Calculated properties

crystal	space group	case	theory	result	measured
La2CoNiO6	R-3	(11-20) surface, 10.9 Å film	r2SCAN	net spin moment 0.40 Bohr magnetons per atom	-
Mg6Bi2N	Fm-3m	(111) surface, 10.4 Å film	PBEsol	E_vac − EF 3.60 eV	-
gamma-CuMoO₄	#2	O-site N (site 6 of 12), 1 in every 24 substituted	r2SCAN	energy of substitution 4.25 eV	-
Cu2P	P4/nmm	(100) surface, 10.9 Å film	r2SCAN	E_vac − EF 5.07 eV	-
Cs₂ZrBr₅I	#107	Cs-site Ba, 1 in every 8 substituted	r²SCAN+D3(BJ)-ATM	energy of substitution -0.50 eV	-
cesium thallium vanadium selenide (Cs₂TlVSe₄)	#121	(100) surface plane, film thickness 12.7 Å	PBEsol	electron affinity (EA) 3.91 eV	-
Ta-Nb-Ru compound Ta₂NbRu	#225	neutral vacancy on the Ta sublattice, 32-site supercell	r2SCAN	mean density of states in a window of roughly ±0.4 eV centred on EF 0.724 states/eV per atom	-
Ti-Fe-Co-Sn compound TiFeCoSn	#216	(110) surface plane, film thickness 6.3 Å	MACE-MPA-0 (machine-learned potential)	surface energy γ 1.77 J/m^2	-
Ti2Co3NiSi3Ge	P1	-	r2SCAN	mean density of states in a window of roughly ±0.4 eV centred on EF 0.640 states/eV per atom; mixing enthalpy with respect to C222 Ti₂Co₃NiSi₄ and C222 Ti₂Co₃NiGe₄ 1.388 meV atom⁻¹	-
Ti-Nb-V-Ir compound TiNbVIr	-	thin film exposing the (110) face, thickness ≈ 13 Å, Ru substituted for the outermost Ir	r2SCAN	E_vac − EF 4.41 eV	-
indium gallium nitride (In₄GaN₅)	#160	N-site Sb (site 5 of 5), 1 in every 15 substituted	LC-ωPBE	computed widest DOS gap near the Fermi level EF 5.158 eV; computed HOMO-LUMO gap 5.158 eV	Ga0.2In0.8N (alloy, P63mc): band gap = 0.98 eV (film, 10 K, photoluminescence)
potassium sodium phosphide (KNa₂P)	#59	-	PBEsol	heat of formation -0.29 eV per atom	-
niobium telluride (NbTe₃)	#63	-	HSE06+D3(BJ)	computed energy gap 0.00 eV	-
B19 TiAu martensite	-	(100) surface plane, film thickness 13.8 Å	PBEsol	E_vac − EF 4.55 eV	-
β-WB	#63	-	r2SCAN	lattice parameter a 3.161 Å; lattice constant b 8.454 Å; c lattice constant 3.097 Å	a = 3.135, b = 8.454, c = 3.066 Å (on the paper's own axes)
ZrAuGaSn	Pmmm	neutral Au-on-Zr antisite, 32-atom cell, from the pure elements	PBEsol	formation energy E_f 2.50 eV	-